Calculated properties

compound  symmetry  system  method  remark  result  observed
ordered GaP0.4As0.6  I-4m2, #119  -  PBE0  -  calculated bandgap energy 2.44 eV  GaP0.4As0.6 (alloy, F-43m): band gap 1.91 eV (300 K)
MoSi  P4/nmm, #129  -  PBEsol  -  density of states within about 0.2 eV of the Fermi energy 0.353 states/eV per atom; Hill-averaged shear modulus GH 155.8 GPa; polycrystalline Young's modulus (Hill) 382.8 GPa; elastic constant C11 361.5 GPa; elastic constant C12 159.4 GPa; elastic constant C13 164.8 GPa  -
Pt4CrHf  Pmmm, #47  -  WC  not the ground state  density of states within about 0.2 eV of the Fermi energy 0.686 states/eV per atom; spin polarization P close to the Fermi level 18.32 %; highest spin moment of any atom 1.942 μB  -
TaGaSr2O6  I4/m, #87  -  HSE06+BSE  -  Eb^exc of the direct-exciton ground state 1.043 eV; index of refraction n at a wavelength of 589 nm accounting for electron-hole attraction 2.073  -
sphalerite ZnTe  -  -  DSH  -  calculated bandgap energy 2.46 eV  band gap 2.26 eV (298 K)
cubic AlN  F-43m, #216  +1.5% axial strain in the [001] direction  PBEsol+D3(BJ)  -  average volume per atom 10.4 A^3/atom  unstrained AlN (P63mc): volume 10.43 Å³/atom (diffraction)
CrSeTe  P3m1, #156  -  rVV10+SOC  -  density of states within about 0.2 eV of the Fermi energy 0.551 states/eV per atom; highest spin moment of any atom 2.663 μB; largest orbital moment magnitude on any atom 0.007 μB  -
CuLi4NBrCl  Imm2, #44  -0.5% isotropic strain within the (010) plane  PBEsol  doubtful  relative permittivity εr (electronic contribution, averaged over directions) 4.733; zero-frequency electronic refractive index (directional average) 2.176  -
Ag3NbMg2  P4/mmm, #123  -  PBEsol  -  ΔHf -0.04 eV atom⁻¹  -
SrPdO3  C2/m  -  PBEsol  -  average volume per atom 13.3 A^3/atom  -
ordered Mo0.5W0.5Rh3  P-6m2, #187  -  HSE06  -  vL (polycrystal) 6.166 km s⁻¹; aggregate shear-wave velocity VS 3.274 km s⁻¹; Debye temperature (elastic) 454.3 K  -
AlZn2Ti3  Cmmm, #65  -  r2SCAN  -  ΔHf -0.30 eV atom⁻¹  -
GaSrP  P4/nmm, #129  -  r2SCAN  -  average volume per atom 27.2 A^3/atom  -
VWSi2  P-6m2, #187  -  PET-OMAD-S (machine-learned potential)  -  bulk modulus K 201 GPa  -
AgCuZnSiSe4  I-4  -  SCAN0  -  calculated bandgap energy 2.37 eV  -
Ca2MgTe3  P-3m1  -  r2SCAN  without LO-TO splitting  highest Γ-point phonon frequency 245 cm⁻¹  -